DFT (PBE) predicts that orthorhombic PSbSnZn in #25 has a formation enthalpy of -0.08 eV atom⁻¹.
PBE+D3(BJ) predicts that hexagonal PtS4W in #187 (+1% (0001) biaxial strain) has a lattice parameter a of 3.278 angstrom, a unit cell dimension c of 11.79 angstrom, a ρ_calc of 7.675 g/cm^3, an average distance from each atom to its closest neighbor of 2.425 angstrom, a shortest W–neighbor distance in the first coordination shell of 2.436 angstrom and a maximum first-shell bond length around tungsten of 2.436 angstrom.
DFT (PBE) predicts that tetragonal CaGa4 in #139 has a volume of 21.0 Å³ per atom.
GW (G0W0 from PBE) predicts that A-type O3Y2 in #164 has a calculated band gap of 5.84 eV. In experiments on O3Y2 (cubic, Ia-3), the band gap is 5.6 eV.
MACE-MPA-0 (machine-learned potential) predicts that cubic NaSn3 in #221 (-2.4% [001] uniaxial strain) has a volume of 26.4 Å³ per atom.
PET-OMAD-S (machine-learned potential) predicts that Sn2GeSe3 in P-3m1 (+1.5% biaxial strain in the (10-10) plane) has an energy difference ΔE with respect to the unstrained lattice of 2.538 meV atom⁻¹ and a mean in-plane stress (negative in compression) of 1.092 GPa.
DFT (PBE) predicts that monoclinic ordered Sn0.1Si0.4Ge0.5 in #8 has a lattice parameter a of 13.41 angstrom, a length of lattice vector b of 4.048 angstrom, a unit cell dimension c of 9.911 angstrom, a ρ_calc of 4.212 g/cm^3, an average distance from each atom to its closest neighbor of 2.447 angstrom and a cell angle beta (conventional cell) of 119.4 degrees.
DFT (LDA) gives triclinic MnNaO2 in #2 (-1.2% (001) biaxial strain) a highest spin moment of any atom of 3.709 Bohr magnetons. Experiment gives unstrained MnNaO2 (P-1) an ordered moment of 2.92 μB (for Mn, neutron powder diffraction).
DFT (LDA) gives tetragonal Cd3Cu3P4 in #111 a calculated band gap of 0.00 eV.
DFT (PBE) predicts that InAlO3 in R3c (+2% biaxial strain in the (0001) plane) has a volume of 10.8 Å³ per atom.
DFT (LDA) gives Sr2ZrRuO6 in I4/m (-2% biaxial strain in the (001) plane) an electronic DOS in a window of about ±0.2 eV centered on the Fermi energy of 0.319 states/eV per atom, an electron spin polarization in an energy window around E_F of -62.48 % and a highest spin moment of any atom of 1.376 Bohr magnetons.
DFT (PBE) predicts that monoclinic Fe2Ni8PdPt in #6 (-1.5% [001] uniaxial strain) has an electronic DOS in a window of about ±0.4 eV centered on the Fermi energy of 1.085 states/eV per atom, an electron spin polarization in an energy window around E_F of -55.61 %, a highest spin moment of any atom of 2.947 Bohr magnetons, an energy difference ΔE with respect to the unstrained lattice of 1.559 meV atom⁻¹ and a uniaxial stress (tension positive) of -2.593 GPa.
HSE06@PBE predicts that 8H-SiC in P63mc has a calculated band gap of 2.69 eV. In the lab, SiC (P63mc) shows a band gap of 2.86 eV (8H, indirect, exciton gap).
PET-MAD-S 1.6 (machine-learned potential) predicts that hexagonal CZr in #194 has an incompressibility of 195 GPa. Measurements on CZr (cubic, Fm-3m) find a bulk modulus of 223 GPa (293 K, polycrystal average from single-crystal data).
HSE06@PBE predicts that La2YAlO6 in P3m1 has a calculated minimum direct band gap of 4.418 eV.
DFT (r2SCAN) gives cubic B6Y in #221 a calculated band gap of 0.00 eV.
DFT (PBEsol) gives Ba2TiSnO6 in Fm-3m (+1.6% biaxial strain in the (001) plane, other dimensions held) a static ε_r of 40.4.
DFT (PBEsol) gives monoclinic NiRuSi2 in #4 (-2% [001] uniaxial strain) an energy difference ΔE with respect to the unstrained lattice of 4.168 meV atom⁻¹ and a uniaxial stress (tension positive) of -5.560 GPa.
PBE+D3(BJ) gives a sheet of Sb2SSeTe (+4.5% biaxial strain in its plane) (remark: doubtful) an E_vac − E_CBM of 4.57 eV.
DFT (LDA) gives NiSi in Pnma (on the lattice of PdSi) an average distance from each atom to its closest neighbor of 2.372 angstrom and an average of the 10 shortest interatomic distances from the Ni site of 2.639 angstrom.
DFT (LDA) gives orthorhombic CoNiSi in #38 an electronic DOS in a window of about ±0.2 eV centered on the Fermi energy of 0.927 states/eV per atom, an electron spin polarization in an energy window around E_F of -12.53 % and a highest spin moment of any atom of 0.345 Bohr magnetons.
CHGNet 0.3.0 (machine-learned potential) predicts that cubic AlLaO3 (remark: without LO-TO splitting) has a maximum zone-center phonon frequency (no LO-TO splitting) of 644 cm^-1.
MACE-MPA-0 (machine-learned potential) gives monoclinic MoSnTe8Zr2 in #10 (remark: doubtful: it relaxed to a cell whose proportions differ from the given one's by over 8%; without LO-TO splitting) a maximum zone-center phonon frequency (no LO-TO splitting) of 173 cm^-1.
r2SCAN+rVV10 gives monoclinic Co2Pt2SiTi3 in #6 an electronic DOS in a window of about ±0.2 eV centered on the Fermi energy of 0.514 states/eV per atom.